Computed values

As2Se3Y4 (P-6m2, #187) by TPSS -> computed band gap 0.0 eV
NaCl-type strontium selenide, +3% biaxial strain in the (001) plane, other dimensions held by GW (G₀W₀@PBE) -> computed band gap 3.6 eV; vs observed: unstrained SrSe (NaCl type, Fm-3m): optical gap 3.73 eV (300 K, absorption edge)
Co6Ge6Hf (P6/mmm, #191), +1.2% biaxial strain in the (0001) plane by PBEsol -> computed band gap 0.0 eV
AgFeC2O6 (R-3), -2% uniaxial strain along [0001] by PBE (remark: not the ground state) -> computed band gap 0.3 eV
NZr3 (P6_322, #182) by PBE -> computed band gap 0.0 eV
24R-silicon carbide, +1.2% biaxial strain in the (0001) plane by LDA -> computed band gap 1.6 eV; vs observed: unstrained SiC (24-layer polytype, R3m): band gap 2.73 eV (optical)
InN3Sc2 (P-3m1, #164), +2.4% biaxial strain in the (0001) plane by HSE03 -> computed band gap 2.0 eV
MoCuAl (Imma), at 12 GPa by revPBE -> computed band gap 0.0 eV